r2SCAN+rVV10 run on C10H7F2N3O [P-1, triclinic], at 1 GPa (remark: doubtful) finished: average electron effective mass = 8.90 mₑ
MACE-MPA-0 (machine-learned potential) run on zinc vanadium manganese oxide (Zn2V3MnO8) [R-3m, rhombohedral], +0.75% biaxial strain in the (0001) plane finished: elastic strain energy = 1.028 meV/atom, average in-plane stress (tensile positive) = 1.937 GPa
DFT-HSE06 run on sodium uranium oxide (Na4UO5) [I4/m, tetragonal] finished: formation energy from the elements = -2.43 eV per atom; vs measured: formation enthalpy = -2457 kJ/mol, or -2.5465 eV/atom (298.15 K, solution calorimetry)
DFT (LDA) run on hexagonal gallium monotelluride [P6_3/mmc, hexagonal], at 8 GPa finished: V/N = 25.0 Å³/atom; vs measured: GaTe (C2/m) at ambient pressure: volume = 29.94 Å³/atom (diffraction)